[r2SCAN+SOC] Ag2ZnTiS2Te2 (Fmm2, No. 42) (remark: doubtful: the gap is so narrow that the bands may be crossed or inverted): computed E_g^dir = 0.512 eV
[HSE] CsBeP (P-6m2, No. 187): computed E_g^dir = 1.925 eV
[r2SCAN+D3(BJ)] CuBS2 (I-42d, No. 122), (110) plane strained biaxially by +3%: computed E_g^dir = 2.035 eV [experimental value: unstrained CuBS2 (I-42d): band gap = 3.61 eV (powder, UV-Vis diffuse reflectance)]
[optPBE-vdW] HfSn2GeO8 (Cmm2): computed E_g^dir = 1.560 eV